DFT results

- NiAs-type RhTe: RPBE (remark: doubtful) mean Fermi velocity 4.462 10⁵ m/s
- hcp Zn [P63/mmc], +2.4% biaxial strain in the (0001) plane: PBEsol+D3(BJ) (remark: doubtful) mean Fermi velocity 11.93 10⁵ m/s
- NiAl [R-3m, no. 166], constrained to the AgAl lattice: LDA (remark: doubtful) mean Fermi velocity 3.558 10⁵ m/s
- hcp Hf: PW91 (remark: doubtful) mean Fermi velocity 3.565 10⁵ m/s
- L1₁-ordered PtCu, at 10 gigapascals: PBEsol mean Fermi velocity 7.704 10⁵ m/s, Drude plasma energy (mean over directions) 7.267 eV, Drude plasma energy (in the basal plane) 8.118 eV, resistivity times mean free path, ρλ (mean over directions) 7.888 10⁻¹⁶ Ω m², resistivity times mean free path, ρλ (in the basal plane) 6.456 10⁻¹⁶ Ω m², resistivity times mean free path, ρλ (along c) 14.18 10⁻¹⁶ Ω m²
- L12 Ni3Si, under uniaxial strain of -2.4% in the [110] direction, other dimensions fixed: LDA mean Fermi velocity 1.730 10⁵ m/s
- CsCl-type CoAl, [001] axis strained uniaxially by -2%: LDA (remark: doubtful) mean Fermi velocity 2.936 10⁵ m/s
- cubic ReO3 [Pm-3m, no. 221]: r²SCAN mean Fermi velocity 8.869 10⁵ m/s, Drude plasma energy (mean over directions) 5.891 eV, resistivity times mean free path, ρλ (mean over directions) 12.85 10⁻¹⁶ Ω m² [measured: plasma energy = 5.5 eV]
- TiNbMoAl [F-43m]: PBE mean Fermi velocity 2.108 10⁵ m/s
- alpha-Zr [P63/mmc]: PBEsol (remark: doubtful) mean Fermi velocity 2.938 10⁵ m/s
- breithauptite (NiSb) [P63/mmc, no. 194], at 10 gigapascals: LDA (remark: doubtful) mean Fermi velocity 6.578 10⁵ m/s
- L12 Ni3Ge, [111] axis strained uniaxially by +0.8%: LDA mean Fermi velocity 1.631 10⁵ m/s
- CaGe [Cmcm, no. 63]: PBE (remark: doubtful) mean Fermi velocity 4.066 10⁵ m/s
- AlCu [P3m1]: r²SCAN (remark: doubtful) mean Fermi velocity 7.562 10⁵ m/s
- Au2CuIn [P3m1], on the lattice of Au2AgIn: WC mean Fermi velocity 9.645 10⁵ m/s
- Au2PdIn [P3m1, no. 156]: r²SCAN (remark: doubtful) mean Fermi velocity 7.918 10⁵ m/s